Computed values

## lithium hafnium tungsten selenide Li2HfWSe6 (space group R3)
DFT-PBE results
density: 6.272 g/cm³
mean distance to the nearest neighbour: 2.521 Å
lattice constant a: 6.687 Å
lattice constant c: 17.43 Å
mean distance from the Se site to its 4 nearest neighbours: 2.658 Å

## B1 CdS
DFT-PBE results
density: 5.753 g/cm³
mean distance to the nearest neighbour: 2.752 Å
lattice constant a: 5.505 Å
mean distance from the Cd site to its 6 nearest neighbours: 2.752 Å
experiment: a = 5.464 Å (powder); CdS (phase not stated): density = 4.82 g/cm³ (single crystal, hexagonal, class 6mm)

## BaSnZr2O6 (space group Amm2)
DFT-PBE results
density: 5.876 g/cm³
mean distance to the nearest neighbour: 2.150 Å
lattice constant a: 8.383 Å
lattice constant b: 5.948 Å
lattice constant c: 6.059 Å
mean distance from the Sn site to its first shell of neighbours: 2.168 Å

## Zr3C (space group R-3c)
DFT-PBEsol results
density: 6.444 g/cm³
mean distance to the nearest neighbour: 2.284 Å
lattice constant a: 5.672 Å
lattice constant c: 15.85 Å
mean distance from the C site to its 6 nearest neighbours: 2.284 Å

## magnesium cadmium zinc sulfide MgCd2ZnS4 (space group P3m1)
DFT-PBEsol results
density: 4.031 g/cm³
mean distance to the nearest neighbour: 2.421 Å
lattice constant a: 4.003 Å
lattice constant c: 13.14 Å
mean distance from the S site to its 4 nearest neighbours: 2.458 Å

## hafnium chromium oxide HfCrO5 (space group Pm)
DFT-PBE results
remark: doubtful
density: 5.837 g/cm³
mean distance to the nearest neighbour: 1.807 Å
lattice constant a: 3.951 Å
lattice constant b: 3.607 Å
lattice constant c: 6.269 Å
β of the conventional cell: 98.51 °

## Sb2O5 (space group Cmcm)
PBE+D3(BJ) results
density: 5.482 g/cm³
mean distance to the nearest neighbour: 1.990 Å
lattice constant a: 3.976 Å
lattice constant b: 10.15 Å
lattice constant c: 9.716 Å
mean distance from the Sb site to its 5 nearest neighbours: 2.010 Å
experiment: Sb2O5 (C2/c): density = 6.7 g/cm³

## intermetallic RuIr (space group R-3m)
DFT-PBE results
density: 17.29 g/cm³
mean distance to the nearest neighbour: 2.710 Å
lattice constant a: 2.710 Å
lattice constant c: 13.29 Å
shortest distance from Ru to another atom: 2.710 Å

## NbAg (space group Cmmm)
DFT-PBEsol results
density: 9.859 g/cm³
mean distance to the nearest neighbour: 2.701 Å
lattice constant a: 3.308 Å
lattice constant b: 4.272 Å
lattice constant c: 4.786 Å
mean distance from the Nb site to its 14 nearest neighbours: 2.992 Å

## Mg7Zr (space group Fm-3m)
DFT-PBE results
density: 2.386 g/cm³
mean distance to the nearest neighbour: 3.180 Å
lattice constant a: 8.994 Å
mean distance from the Zr site to its 12 nearest neighbours: 3.180 Å

## cesium sodium gallium chloride Cs2NaGaCl6 (space group P4/mmm)
DFT-PBEsol results
density: 3.456 g/cm³
mean distance to the nearest neighbour: 2.644 Å
lattice constant a: 5.151 Å
lattice constant c: 10.35 Å
mean distance from the Na site to its 4 nearest neighbours: 2.575 Å

## HgZnSSe (space group P3m1)
DFT-PBE results
density: 6.200 g/cm³
mean distance to the nearest neighbour: 2.451 Å
lattice constant a: 4.140 Å
lattice constant c: 6.803 Å
mean distance from the Hg site to its 4 nearest neighbours: 2.607 Å